First-principles data

| Formula | Symmetry | Case | Theory | Remark | Result | observed |
|---|---|---|---|---|---|---|
| K2H4CoS2O10 | P-1, #2 | - | DFT (r2SCAN) | - | max. atomic spin moment m_s 2.725 μB | - |
| VCu3 | P63/mmc, #194 | - | SevenNet-l3i5 (machine-learned potential) | - | E_form 0.17 eV per atom | - |
| WRe4Al | F-43m, #216 | - | DFT (r2SCAN) | - | incompressibility 296 GPa | - |
| LiRhSe2 | R-3m, #166 | - | MACE-MPA-0 (machine-learned potential) | - | VRH shear modulus G 20.31 GPa; polycrystalline Young's modulus (Hill) 53.95 GPa; elastic constant C11 113.8 GPa; elastic constant C12 53.67 GPa; elastic constant C13 30.87 GPa; elastic constant C33 55.20 GPa | - |
| Sr2Bi2O2Se3 | C2/m | at 2 GPa | hybrid DFT (HSE06) | - | volume per atom 23.7 Å^3/atom | Sr2Bi2O2Se3 (P21/c) at ambient pressure: volume 24.33 Å³/atom (295 K, diffraction) |
| La2TaNbO8 | C2 | - | DFT (PBEsol) | - | E_form -3.30 eV per atom | - |
| TiGe | P63/mmc | - | DFT-LDA | - | electronic density of states near the Fermi level (within about 0.2 eV) 0.269 states/eV per atom; mean Fermi speed 3.368 10⁵ m/s | - |
| Sn2BiSbS5 | Cmc21, #36 | lattice fixed to that of Sn2BiSbSe5 | hybrid DFT (HSE06) | - | calculated VBM–CBM gap 0.85 eV | - |
| C3H6N10O3 | P1, #1 | pressurized to 6 GPa | DD-r2SCANH | - | calculated min. direct gap 3.367 eV | - |
| La2CrCu3P4 | P-4m2, #115 | - | PBEsol+DMFT | - | largest screened d-shell local moment in the paramagnetic phase 3.702 μB; maximum short-time (τ = 0) d-shell moment 3.887 μB | - |
| AcFeO6Cl | P312 | - | DFT (r2SCAN) | - | spin polarisation in the vicinity of the Fermi level -98.33 %; max. atomic spin moment m_s 1.738 μB | - |
| CaRuSi3 | Cmmm, #65 | - | hybrid DFT (HSE06) | - | E_form -0.46 eV per atom | - |
| L12 Ni3Sn | Pm-3m, #221 | -1% (001) biaxial strain | DFT (PBEsol) | doubtful: the average over energy may be far from the value at the Fermi level itself, and can even change the other way | electronic density of states near the Fermi level (within about 0.2 eV) 0.684 states/eV per atom | - |
| 1T-TaS2 | - | ε_[11-20] = +1%, uniaxial | HSE06+D3(BJ) | - | electronic density of states near the Fermi level (within about 0.2 eV) 0.404 states/eV per atom; mean Fermi speed 6.571 10⁵ m/s | - |
| TaV2MoO6 | R3, #146 | - | MS2 | - | calculated VBM–CBM gap 0.00 eV | - |
| Rb2Al2BiAsH2 | Pm, #6 | ε_[010] = -1.6%, uniaxial | N12-SX | - | calculated min. direct gap 2.072 eV | - |
| Nb11Mo | Cmmm, #65 | - | hybrid DFT (HSE06) | - | volume per atom 17.6 Å^3/atom | - |
| LiMnSb | P4/nmm, #129 | - | DFT-LDA | not the ground state | electronic density of states near the Fermi level (within about 0.2 eV) 0.790 states/eV per atom; spin polarisation in the vicinity of the Fermi level -23.31 %; max. atomic spin moment m_s 3.282 μB; magnetocrystalline anisotropy energy (MAE, easy axis positive) 0.064 meV/atom; MAE per unit volume (positive for easy-axis anisotropy) 0.491 MJ/m³; orbital magnetic moment of the most magnetic element 0.063 μB | - |
| MnSn6 | Cmcm, #63 | pressurized to 3 GPa | SevenNet-l3i5 (machine-learned potential) | - | volume per atom 23.8 Å^3/atom | - |
| RuCo5Cu2 | P-6m2, #187 | +2.25% [11-20]/[0001] shear strain | DFT (PBEsol) | - | electronic density of states near the Fermi level (within about 0.2 eV) 0.950 states/eV per atom; spin polarisation in the vicinity of the Fermi level -39.56 %; max. atomic spin moment m_s 1.619 μB; total energy per atom referenced to zero strain 1.323 meV/atom; σ_shear 1.646 GPa | - |
| LaBiGeN2O2 | P3m1, #156 | - | MACE-MPA-0 (machine-learned potential) | without LO-TO splitting | highest Γ-point phonon frequency 894 cm-1 | - |
| TaVO5 | Pmc21 | - | DFT (PBEsol) | - | volume per atom 15.5 Å^3/atom | TaVO5 (Pnma): volume 16.19 Å³/atom (diffraction) |
| ordered NaTaSe1.5S0.5 | P3m1, #156 | -2% (0001) biaxial strain | DFT (PBEsol) | - | electron band mass 0.42 m_0 | - |
| GeCO4 | I-4, #82 | - | DFT (r2SCAN) | - | volume per atom 11.0 Å^3/atom | - |